indium monotelluride (Fm$\bar{3}$m, no. 225) by DFT (LDA) -> volume 28 Å³ per atom [lab value: volume = 29.22 Å³/atom (diffraction)]
ordered Hf$_{0.75}$Ti$_{0.25}$N (Pm$\bar{3}$m, no. 221) by DFT-r2SCAN -> electron-phonon coupling constant λ 1.068, electrons' mean free path at 300 K 3.054 nm